PET-OMAD-S (machine-learned potential) predicts that Sn5STe4 in I4/mmm has a V/N of 30 Å³ per atom.
SevenNet-0 (machine-learned potential) gives monoclinic Hf2 N7 Ti2 Zr3 in C2/m a lowest Γ-point phonon frequency excluding acoustic modes (imaginary reported as negative) of 81.41 cm^-1.
PET-OMat-S (machine-learned potential) gives Mg6Zn2CN in P4/mmm (-1.6% biaxial strain in the (100) plane) a strain energy per atom of 3.803 meV/atom and an average in-plane stress (tensile positive) of -2.395 GPa.
r2SCANh gives rutile-type nickel(II) fluoride a magnetic moment per atom of 0.0 μB per atom.
DFT-r2SCAN gives Al3BSb2As2 in Pmm2 a theoretical bandgap energy of 0.2 eV.
DFT-PBEsol predicts that BaLaPd4As4 in C2/m has a V/N of 20 Å³ per atom.
PET-OMat-S (machine-learned potential) gives trigonal Al1 N2 Sc1 in P3m1 a G_H of 61.63 GPa, a VRH Young's modulus of 163.4 GPa, a stiffness matrix element C11 of 248.1 GPa, a stiffness matrix element C12 of 108.2 GPa, a stiffness matrix element C13 of 123.3 GPa and a stiffness matrix element C33 of 204.9 GPa.
MS2 predicts that Pb3Hf2TiO9 in P4/mmm (at 4 GPa) has a V/N of 13 Å³ per atom.
DFT (LDA) predicts that trigonal Au1 Ge1 Ni1 Pd1 in P3m1 has an electronic density of states near the Fermi level (within about 0.2 eV) of 0.616 states/eV per atom.
DFT-PBEsol gives tetragonal hafnia in P4_2/nmc (ε_biax = -2% in the (001) plane) a theoretical bandgap energy of 4.7 eV. Experiment gives unstrained HfO2 (phase not stated) a band gap of 5.8 eV.
AM05 gives cubic Ag2 Cl6 Li1 Sc1 in Fm-3m (P = 3 GPa) a conduction-band effective mass of 0.33 m_e.
DFT (LDA) predicts that CdI2-type hafnium diselenide (remark: without LO-TO splitting) has a highest-frequency Γ mode without LO–TO splitting of 220 cm^-1.
MACE-MPA-0 (machine-learned potential) predicts that tetragonal C1 Mo1 Nb1 in P4/nmm has a stiffness matrix element C44 of 116.8 GPa, a Voigt-Reuss-Hill Poisson ratio ν_VRH of 0.299, a polycrystalline longitudinal sound velocity of 7.333 km/s, a shear sound speed (polycrystalline) of 3.926 km/s and a Debye temperature from elastic constants of 553.1 K.
DFT-PBEsol predicts that ilmenite-type lithium niobate in R-3 (ε_biax = -1.2% in the (0001) plane) has a cell parameter a of 5.133 Å, a lattice parameter c of 14.24 Å, a density of 4.534 g cm⁻³, an avg. NN distance r_NN of 1.925 Å, a minimum first-shell distance around O of 1.880 Å and a distance from O to its farthest first-shell neighbor of 2.222 Å. Experimentally, unstrained LiNbO3 (R-3) has a = 5.212, c = 14.356 Å (diffraction). Experimentally, unstrained LiNbO3 (trigonal 3m, R3c) has a density of 4.64 g/cm³ (single crystal).
DFT-r2SCAN gives monoclinic Al4 Mg1 O8 Zn1 in Cm (under biaxial strain of +1.5% in the (001) plane, other dimensions fixed) an avg. NN distance r_NN of 1.908 Å, a minimum first-shell distance around Al of 1.774 Å and a distance from Al to its farthest first-shell neighbor of 2.035 Å.
rev-vdW-DF2 predicts that monoclinic copper diselenite in C2/c (ε_biax = -1.5% in the (010) plane) (remark: not the ground state; doubtful: the smearing may have much effect on the result) has a magnetic moment per atom of 0.1 μB per atom.
DFT-PBE gives tetragonal Al2 La1 Lu1 O6 in I-42m a cell parameter a of 5.306 Å, a lattice parameter c of 7.578 Å, a density of 7.221 g cm⁻³, an avg. NN distance r_NN of 2.007 Å, a minimum first-shell distance around O of 1.895 Å and a distance from O to its farthest first-shell neighbor of 1.924 Å.
rev-vdW-DF2 predicts that orthorhombic B3 In2 N5 in Fmm2 (P = 1 GPa) has a conduction-band effective mass of 0.51 m_e.
DFT-PBE predicts that cubic C1 Ni3 Zn1 in Pm-3m (ε_biax = +2% in the (001) plane) (remark: doubtful) has a strain perpendicular to the (001) plane of -1.272 %.
PW91 gives GaAlAs2 in Cm (+1.6% uniaxial strain along [100], other dimensions held) a hole effective mass (harmonic mean over directions) of 0.149 m_e.
MACE-MPA-0 (machine-learned potential) gives rhombohedral Ge1 Ni8 Si7 in R3 a heat of formation of -0.4 eV/atom.
SCAN gives monoclinic Cd3 Hg1 S6 Zn2 in Cm a conduction-band effective mass of 0.14 m_e.
rev-vdW-DF2 gives alpha-titanium in P6_3/mmc a Debye temperature from elastic constants of 379.3 K. As measured, it has a Debye temperature of 420 K (low-temperature value).
DFT-r2SCAN gives tetragonal Mg2 Ni2 Sn1 in P4/mbm an electronic density of states near the Fermi level (within about 0.2 eV) of 0.579 states/eV per atom.